Simulation summary

crystal & space group & case & functional & remark & result & experiment \\
\hline
CsRb5Au2C8N8 & P1 & - & HISS+SOC & doubtful: the cell isn't fully relaxed & electron effective mass 1.32 m_e & - \\
Ta2VB4 & Immm & - & SevenNet-l3i5 (machine-learned potential) & - & enthalpy of formation -0.7 eV per atom & - \\
Al4NP2As & No. 115 & - & PET-OMat-S (machine-learned potential) & - & average volume per atom 18 Å³ per atom & - \\
intermetallic Hf4PtZn & No. 65 & - & DFT (r2SCAN) & - & minimum optical phonon frequency ω_min at the Γ point (imaginary modes negative) 53.12 1/cm & - \\
Cd3Zn2Se3STe & No. 8 & +2% strain along [010], no Poisson relaxation & DFT (r2SCAN) & - & minimum optical phonon frequency ω_min at the Γ point (imaginary modes negative) 34.80 1/cm & - \\
Sr4CdPbP2As2 & No. 6 & - & hybrid DFT (HSE06) & - & electron effective mass 0.28 m_e & - \\
HfZrW2V4Ge4 & No. 107 & - & vdW-DF2 & doubtful: it includes the strain energy of another functional's geometry & enthalpy of formation 0.0 eV per atom & - \\
vanadium tungsten oxide (V2WO8) & No. 8 & - & MS-PBEl & - & average volume per atom 14 Å³ per atom & - \\
yttrium boride (Y2B) & No. 166 & - & DFT (PBEsol) & without LO-TO splitting & maximum zone-center phonon frequency (no LO-TO splitting) 437 1/cm & - \\
tantalum tungsten vanadium sulfide (TaWV2S8) & No. 25 & biaxially strained by +0.8% in the (010) plane & TM & - & electronic density of states near the Fermi level (within about 0.4 eV) 0.420 states/eV per atom; spin polarization near EF -12.83 %; max. atomic spin moment ms 1.109 μ_B & - \\
Mo4S3Se2Te3 & No. 156 & - & rev-vdW-DF2 & - & average volume per atom 21 Å³ per atom & - \\
sodium gold selenide (Na3AuSe2) & No. 167 & - & hybrid DFT (HSE06) & - & theoretical minimum direct band gap 3.559 eV; harmonic average of the effective mass of holes over crystal directions 0.985 m_e & - \\
Li2BeSiTe4 & I-4 & - & HISS & - & theoretical bandgap 2.5 eV & - \\
Ca2GeTe2F2 & P-4m2 & - & DFT (PBEsol) & - & average volume per atom 23 Å³ per atom & - \\
SnCSi & No. 156 & - & hybrid DFT (HSE06) & - & average volume per atom 18 Å³ per atom & - \\
silica & No. 9 & - & HSE06@PBE & - & theoretical minimum direct band gap 7.424 eV & SiO2 (P42/mnm): optical gap = 8.75 eV (single crystal, 290 K, optical absorption threshold) \\